Simulation summary

S [Cmcm], at 2 GPa by rVV10 → average volume per atom 22.2 Å³/atom [observed: S (Fddd) at ambient pressure: volume 25.52 Å³/atom (diffraction)]
Y$_{6}$C$_{3}$SeS$_{2}$ [C2/m] by rev-vdW-DF2 → average DOS within approximately ±0.4 eV of the Fermi level 0.158 states/eV per atom
TiVCo2Bi2 [P-4m2], on the lattice of TiVCo2Sb2 by r²SCAN → magnetic moment per atom 0.17 μB/atom
Zn$_{5}$Cd$_{2}$S$_{5}$Te$_{2}$ [R3m] by r2SCANh+SOC → average volume per atom 23.7 Å³/atom
PdTiGe [P-62m], ε_[11-20] = +1%, uniaxial by N12 → computed bandgap energy 0.00 eV
Mg$_{2}$Cd$_{2}$STe$_{3}$ [Amm2] by GLLB-SC → effective mass of electrons 0.19 m_e
GaAlPt$_{2}$ [P4/mmm] by GGA-PBEsol → average DOS within approximately ±0.4 eV of the Fermi level 0.419 states/eV per atom, maximum zone-centre phonon frequency ω$_{max}$ of the modelled cell 255.3 1/cm
CdAg6Al [P-6m2] by r2SCAN+D3(BJ) (remark: doubtful: it includes the strain energy of another functional's geometry) → formation enthalpy -0.03 eV per atom
2H-CrS2 [P63/mmc], +5.4% shear strain between [11-20] and [0001] by LDA → computed bandgap energy 0.64 eV
LaMnPb [P4/nmm] by SevenNet-0 (machine-learned potential) (remark: not the ground state) → average volume per atom 27.3 Å³/atom
Mn$_{4}$NiCo$_{3}$ [Im-3m] by MEAM (force field) → lowest zone-center optical phonon frequency (negative if imaginary) -77.37 1/cm
PtBa$_{3}$O$_{4}$ [I4/mmm], (001)-plane biaxial strain: +1%, cell clamped out of plane by PET-OMat-S+D3(BJ) (machine-learned potential) → lowest zone-center optical phonon frequency (negative if imaginary) 45.05 1/cm